Calculated properties

Ga3Al2As4Sb (#160) was studied in PET-OMat-S (machine-learned potential), where its volume equals 24.9 Å³/atom.

TaSbO5 (#107) was studied in DFT (r2SCAN), where its volume equals 18.3 Å³/atom.

Within PET-OMAD-S (machine-learned potential), ordered Ga0.5Al0.5 (#221) is found to have a volume of 17.1 Å³/atom.

Within DFT (PBEsol), Sc4InN5 (R-3m) is found to have a volume of 11.5 Å³/atom.

Within DFT (PBE), GaIn2BBi4 (#156) is found to have a volume of 33.5 Å³/atom.

PbHf2SiO8 (P3m1) was studied in DFT (PBEsol), where its volume equals 27.0 Å³/atom.

As measured, ScTe (P63/mmc) has a volume of 24.71 Å³/atom (293 K, diffraction). Within DFT (LDA), ScTe (P63/mmc) is found to have a volume of 23.5 Å³/atom.

Within DFT (LDA), WReTe4 (#187) (under 6 GPa) is found to have a volume of 21.4 Å³/atom.

ordered Sn0.5Si0.5O2 (#5) (under 4 GPa) was studied in PET-MAD-S 1.6 (machine-learned potential), where its volume equals 15.3 Å³/atom.

LiMgPdAu (#216) was studied in DFT (PBEsol), where its volume equals 15.7 Å³/atom.

Ga2Al2PAs3 (#8) was studied in DFT (r2SCAN), where its volume equals 22.2 Å³/atom.

ordered Mg0.25Zn0.75O (#38) (+2.25% uniaxial deformation along [001]) was studied in CHGNet 0.3.0 (machine-learned potential), where its volume equals 13.0 Å³/atom.

GaAlAsSb (#160) was studied in PET-OMAD-S (machine-learned potential), where its volume equals 25.6 Å³/atom.

Within PBE+D3(BJ), W3MoSe8 (Pmm2) (+3% biaxial strain in the (010) plane) is found to have a volume of 20.8 Å³/atom.

In experiments on unstrained NbTe2 (C2/m), the volume is 26.20 Å³/atom (diffraction). 1T''-niobium ditelluride (+0.8% (001) biaxial strain) was studied in optB88-vdW, where its volume equals 28.4 Å³/atom.

TaSn2S6 (P-3m1) was studied in rVV10, where its volume equals 22.4 Å³/atom.

Within DFT (r2SCAN), ordered W0.25Mo0.75N (#187) is found to have a volume of 10.0 Å³/atom.

Within r2SCAN+D3(BJ), Al2Ge4O11 (#2) (+0.5% uniaxial deformation along [010]) is found to have a volume of 13.5 Å³/atom.

Within DFT (PBEsol), HfZrTi2O8 (#44) (+0.8% (001) biaxial strain) is found to have a volume of 11.6 Å³/atom.

Ga2NSb (#156) was studied in optB88-vdW, where its volume equals 19.9 Å³/atom.

When unstrained KZnP (P63/mmc) is measured, the volume is 24.48 Å³/atom (diffraction). Within revPBE, KZnP (P63/mmc) (+1% biaxial strain in the (0001) plane) is found to have a volume of 26.4 Å³/atom.

Within MACE-MPA-0 (machine-learned potential), NbMoN2 (#187) (under 2.5 GPa) is found to have a volume of 10.4 Å³/atom.

Within GFN1-xTB (tight binding), VTiCN (R3m) (+1% uniaxial strain along [1-100]) is found to have a volume of 8.8 Å³/atom.

Within DFT (PBEsol), Cd3SeTe2 (#44) (+0.75% (010) biaxial strain) is found to have a volume of 32.1 Å³/atom.

Ta2S5 (#65) was studied in SevenNet-0 (machine-learned potential), where its volume equals 24.9 Å³/atom.

When unstrained BN (F-43m) is measured, the volume is 5.91 Å³/atom (diffraction). boron nitride (#187) (-3% (0001) biaxial strain) was studied in rev-vdW-DF2, where its volume equals 8.3 Å³/atom.

Al4C2Ge (#160) (under 1.5 GPa) was studied in DFT (PBE), where its volume equals 14.4 Å³/atom.

Within PET-OMat-S (machine-learned potential), Zr2N (#136) is found to have a volume of 16.2 Å³/atom.

Within MACE-MPA-0 (machine-learned potential), Co2Ni5Al7 (P2/m) (+1.2% biaxial strain in the (010) plane) is found to have a volume of 12.0 Å³/atom.

In the lab, Sr2PdO3 (Immm) shows a volume of 15.10 Å³/atom (diffraction). Within PET-OMat-S+D3(BJ) (machine-learned potential), Sr2PdO3 (#71) is found to have a volume of 15.1 Å³/atom.

When unstrained AuAgTe4 (P2/c) is measured, the volume is 27.76 Å³/atom (diffraction). AuAgTe4 (P2/c) (-3% biaxial strain in the (100) plane) was studied in PET-MAD-S 1.6 (machine-learned potential), where its volume equals 28.2 Å³/atom.

Within DFT (PBEsol), InNbO2 (#166) is found to have a volume of 14.3 Å³/atom.